Calculated properties

Task: estimate the DFT-PBE result for Ag₂In (space group #194).
Answer: crystal density 9.257 g/cc, mean distance to the closest neighbouring atom 2.837 angstrom, lattice parameter a 4.837 angstrom, lattice parameter c 5.853 angstrom and average distance from the Ag site to its first coordination shell 3.073 angstrom

Q: What does DFT-PBEsol give for HgMg7Te8 (space group Pm)?
A: The effective mass of electrons is 0.15 m0.

Q: What does optB88-vdW give for Sn2CGe (space group Pm) (at 12 GPa)?
A: The mean density of states in a window of roughly ±0.2 eV centred on EF is 0.380 states/eV per atom.

Task: estimate the DFT-r2SCAN result for GeSi₃C₃Sn (space group #6).
Answer: mean density of states in a window of roughly ±0.2 eV centred on EF 0.068 states/eV per atom

Q: What does HSE03 give for ordered Zr₀.₂₅Ti₀.₇₅O₂ (space group #65)?
A: The theoretical Eg is 3.3 eV.

Task: estimate the DFT-PBEsol result for wurtzite CdO (+1% biaxial strain in the (11-20) plane).
Answer: strain along the (112̄0) plane normal -1.428 %

Task: estimate the GFN1-xTB (tight binding) result for SiGe (space group Cm) (-1.5% uniaxial strain along [100]).
Answer: cell volume per atom 25 Å3/atom

Q: What does DFT-r2SCAN give for TaTi₂C₂Si (space group #156) (remark: doubtful: the average over energy may be far from the value at the Fermi level itself, and can even change the other way)?
A: The mean density of states in a window of roughly ±0.4 eV centred on EF is 0.322 states/eV per atom.

Q: What does DFT-PBE give for LuSc₂N₃ (space group #71) (+2.4% uniaxial strain along [001], other dimensions held)?
A: The uniaxial stress σ (positive in tension) is 8.684 GPa.

Q: What does HSE06@PBE give for LaAgSeTe (space group #160) (remark: doubtful: the cell's symmetry or starting geometry may have kept it from a lower structure)?
A: The theoretical lowest direct band-gap energy E_dir is 2.554 eV.

Experiment gives unstrained InP (F-43m) a volume of 25.03 Å³/atom (diffraction).
Task: estimate the PET-OMat-S+D3(BJ) (machine-learned potential) result for InP (-2% biaxial strain in the (001) plane).
Answer: cell volume per atom 25 Å3/atom

Task: estimate the SevenNet-0 (machine-learned potential) result for Sc2SnO5 (space group Cmcm).
Answer: heat of formation -2.9 eV per atom

Task: estimate the DFT-PBEsol result for NbOTe (space group #31) (at 5 GPa).
Answer: mean density of states in a window of roughly ±0.2 eV centred on EF 0.596 states/eV per atom

Task: estimate the AM05 result for HfZrTi2Si4 (space group Pm) (remark: doubtful: it includes the strain energy of another functional's geometry).
Answer: heat of formation -0.9 eV per atom

Task: estimate the PET-OMat-S (machine-learned potential) result for CoH3 (space group R-3c).
Answer: cell volume per atom 6 Å3/atom

As measured, unstrained NbN (P63/mmc) has a volume of 10.55 Å³/atom (diffraction).
Task: estimate the DFT-PBEsol result for anti-NiAs-type NbN (+2% biaxial strain in the (0001) plane).
Answer: cell volume per atom 11 Å3/atom

Q: What does PET-OMat-S (machine-learned potential) give for CuRhAl2 (space group P4/mmm) (at 12 GPa)?
A: The cell volume per atom is 13 Å3/atom.

When InS (Pnnm) is measured, the formation enthalpy is -138.1 kJ/mol (298.15 K).
Q: What does r²SCAN+D3(BJ) give for InS (space group P63/mmc) (remark: doubtful: it includes the strain energy of another functional's geometry)?
A: The heat of formation is -0.7 eV per atom.

Experimentally, Fe5Si3 (P63/mcm) has a volume of 11.58 Å³/atom (diffraction).
Q: What does DFT-PBEsol give for xifengite (Fe₅Si₃)?
A: The cell volume per atom is 11 Å3/atom.

Q: What does DFT-PBEsol give for Ta₂F (space group #12) (remark: doubtful: it relaxed to a cell whose proportions differ from the given one's by over 8%)?
A: The heat of formation is -0.8 eV per atom.

Q: What does PW91 give for Nb₃WO₈ (space group #10) (remark: doubtful: it includes the strain energy of another functional's geometry)?
A: The heat of formation is -2.5 eV per atom.

Task: estimate the DFT-PBE result for Y2ScInN4 (space group R3m) (at 8 GPa).
Answer: theoretical Eg 0.8 eV

Task: estimate the PW91 result for PdCdP4 (space group Pc).
Answer: heat of formation -0.2 eV per atom

Task: estimate the DFT-r2SCAN result for ordered Sc₀.₇₅In₀.₂₅N (space group #221) (at 15 GPa).
Answer: lowest Γ-point phonon frequency excluding acoustic modes (imaginary reported as negative) 172.9 cm-1

Experimentally, Si3N4 (cubic spinel, Fd-3m) has a band gap of 4.8 eV (powder, soft X-ray absorption and emission spectroscopy).
Task: estimate the DFT-PBE result for beta-Si₃N₄ (space group #176) (started as P63/m).
Answer: theoretical lowest direct band-gap energy E_dir 4.521 eV

Task: estimate the CHGNet 0.3.0 (machine-learned potential) result for MgCdGa2Al2O8 (space group Imm2) (+2% uniaxial strain along [100], other dimensions held).
Answer: E_strained − E_unstrained 3.236 meV per atom and uniaxial stress σ (positive in tension) 4.638 GPa

Q: What does PET-OMat-S (machine-learned potential) give for CoMoS₂Se₂ (space group #8) (remark: doubtful: it includes the strain energy of another functional's geometry)?
A: The heat of formation is -0.4 eV per atom.

Task: estimate the DFT-PBEsol result for HfTi3Se5O3 (space group Pmm2) (at 6 GPa).
Answer: maximum distance from Hf to its first-shell neighbors 1.993 angstrom and volumetric strain -6.026 %

Task: estimate the DFT-r2SCAN result for InAlO₃ (space group #221).
Answer: cell volume per atom 10 Å3/atom

Experimentally, unstrained Sb2Te3 (Bi2Te3-type rhombohedral, R-3m) has a = 4.267, c = 30.451 Å (300 K, hexagonal setting, neutron powder diffraction). Experimentally, unstrained Sb2Te3 (R-3m) has a density of 6.5 g/cm³ (300 K).
Task: estimate the PBE+D3(BJ) result for Sb₂Te₃ (space group #166) (+2% biaxial strain in the (0001) plane).
Answer: lattice parameter a 4.360 angstrom, lattice parameter c 29.18 angstrom, crystal density 6.496 g/cc, mean distance to the closest neighbouring atom 3.054 angstrom, smallest first-neighbour distance of antimony 3.026 angstrom and maximum distance from Sb to its first-shell neighbors 3.168 angstrom

Task: estimate the MACE-MPA-0 (machine-learned potential) result for NaHTeO₄ (space group #14) (remark: without LO-TO splitting).
Answer: highest-frequency Γ mode without LO–TO splitting 2894 cm-1

Task: estimate the DFT-PBE result for Au2PbPSb (space group Amm2).
Answer: mean density of states in a window of roughly ±0.2 eV centred on EF 0.393 states/eV per atom